rhombohedral SbI3 (space group R-3) by r2SCAN+rVV10 → atomic volume 41.5 A^3/atom [experiment: volume = 42.20 Å³/atom (diffraction)]
Sr4Bi2Te3I2 (space group R-3m) by optB86b-vdW → atomic volume 39.1 A^3/atom